First-principles data

[GGA-PBEsol] In3GaAl2N6 [P3m1, No. 156]: formation energy from the elements = -0.5 eV atom⁻¹
[r²SCAN] SnIrF6 [R-3]: formation energy from the elements = -1.9 eV atom⁻¹
[SevenNet-0 (machine-learned potential)] Ba2ScAsS6 [Fm-3m, No. 225]: formation energy from the elements = -1.3 eV atom⁻¹
[GGA-PBEsol] YSc2Pd3 [P4/mmm, No. 123]: formation energy from the elements = -0.9 eV atom⁻¹
[LDA] CsTlSe [P4/nmm, No. 129]: formation energy from the elements = -0.9 eV atom⁻¹
[r²SCAN] LiIrTe2 [P63/mmc, No. 194] (remark: doubtful: two programs disagree under PBEsol): formation energy from the elements = -0.5 eV atom⁻¹
[MACE-MPA-0 (machine-learned potential)] Ga4B2PSb5 [P3m1]: formation energy from the elements = 0.1 eV atom⁻¹
[r²SCAN+D3(BJ)-ATM] CsAgCdSe2 [Cmme, No. 67] (remark: doubtful: it includes the strain energy of another functional's geometry): formation energy from the elements = -0.8 eV atom⁻¹
[GGA-PBEsol] LaLuO3 [P63/mmc, No. 194]: formation energy from the elements = -3.5 eV atom⁻¹
[HSE06] CaCuSi3 [I4mm, No. 107]: formation energy from the elements = -0.2 eV atom⁻¹
[BEEF-vdW] HfCo2B2 [I4/mmm, No. 139]: formation energy from the elements = -0.7 eV atom⁻¹
[LDA] AlAs [P42/mnm, No. 136]: formation energy from the elements = -0.4 eV atom⁻¹; vs expt.: AlAs (F-43m): formation enthalpy = -27.8 kcal/mol (298 K)
[r²SCAN] CsRb2KAu2Bi2 [Pm, No. 6]: formation energy from the elements = -0.5 eV atom⁻¹
[HSE06] CaLaCu2As2 [P-3m1, No. 164]: formation energy from the elements = -1.0 eV atom⁻¹
[GGA-PBEsol] CuAl2O4 [Fd-3m, No. 227]: formation energy from the elements = -2.3 eV atom⁻¹; vs expt.: formation enthalpy = -1824 kJ/mol (powder, DSC of the reaction with CO)
[r²SCAN] CdHgZn3Se5 [R3m, No. 160]: formation energy from the elements = -0.7 eV atom⁻¹
[MACE-MPA-0 (machine-learned potential)] Fe2CoPt2Ni [P4mm, No. 99]: formation energy from the elements = -0.1 eV atom⁻¹
[GGA-PBEsol] MgCd3ZnTe5 [R3m, No. 160]: formation energy from the elements = -0.5 eV atom⁻¹
[LDA] Li4Ta3NbO12 [Im-3m, No. 229]: formation energy from the elements = -2.8 eV atom⁻¹
[HSE06] Hf2TaZr3N6 [R32, No. 155] (remark: doubtful: it includes the strain energy of another functional's geometry): formation energy from the elements = -1.7 eV atom⁻¹
[r²SCAN] In4N2PSb [P3m1, No. 156]: formation energy from the elements = 0.1 eV atom⁻¹
[MACE-MPA-0 (machine-learned potential)] Sn4Ge2Si3C3 [P1, No. 1]: formation energy from the elements = 0.6 eV atom⁻¹
[GGA-PBEsol] Al4SnSb [P4/mmm, No. 123]: formation energy from the elements = 0.2 eV atom⁻¹
[GGA-PBEsol] YScAg3 [Cmcm, No. 63]: formation energy from the elements = -0.3 eV atom⁻¹